{"compound": "Ni5Sb", "space_group": "P-62m", "method": "DFT-r2SCAN", "volume [Å^3/atom]": 12}
{"compound": "LiYCdAs2", "space_group": "P3m1", "method": "DFT-HSE06", "volume [Å^3/atom]": 22}
{"compound": "monoclinic Rb2AuTaS4", "space_group": "C2, No. 5", "method": "r²SCAN+rVV10", "volume [Å^3/atom]": 28}
{"compound": "tetragonal SrCoO3", "space_group": "P4/mbm, No. 127", "method": "DFT-r2SCAN", "volume [Å^3/atom]": 11, "experiment": "SrCoO3 (Pm-3m): volume = 11.23 Å³/atom (diffraction)"}
{"compound": "RbPt2S2", "space_group": "P-6m2", "method": "HSEsol", "volume [Å^3/atom]": 25}
{"compound": "rhombohedral Ca2Pt3O8", "space_group": "R-3m, No. 166", "method": "DFT-PBE", "volume [Å^3/atom]": 14, "experiment": "volume = 13.13 Å³/atom (diffraction)"}
{"compound": "hexagonal LuCuSi", "space_group": "P-6m2, No. 187", "method": "DFT-r2SCAN", "volume [Å^3/atom]": 17, "experiment": "LuCuSi (P63/mmc): volume = 17.33 Å³/atom (diffraction)"}
{"compound": "ZnCrO4", "space_group": "I41/amd", "method": "DFT-r2SCAN", "volume [Å^3/atom]": 11}
{"compound": "orthorhombic Mn4CoCuGa2", "space_group": "Pmn21, No. 31", "method": "DFT-r2SCAN", "volume [Å^3/atom]": 13}
{"compound": "α′-ZrMo2O8", "method": "DFT-HSE06", "volume [Å^3/atom]": 18, "experiment": "ZrMo2O8 (C2/c): volume = 13.00 Å³/atom (diffraction)"}
{"compound": "rhombohedral Ba3WO6", "space_group": "R-3, No. 148", "method": "DFT-r2SCAN", "volume [Å^3/atom]": 17}
{"compound": "Ac2HfN2Se2", "space_group": "I4/mmm", "method": "r²SCAN+rVV10", "volume [Å^3/atom]": 21}
{"compound": "ErCl3", "space_group": "P63/mcm", "method": "vdW-DF3-opt2", "volume [Å^3/atom]": 29}
{"compound": "orthorhombic (C2H8N)2(Br2)Br2", "space_group": "Pbam, No. 55", "method": "revPBE+D3", "volume [Å^3/atom]": 13}
{"compound": "CaY2C", "space_group": "P-3m1", "method": "DFT-r2SCAN", "volume [Å^3/atom]": 27}
{"compound": "monoclinic CoGeO3(OH)", "space_group": "P21, No. 4", "system": "NSP calculation", "method": "DFT-r2SCAN", "volume [Å^3/atom]": 8}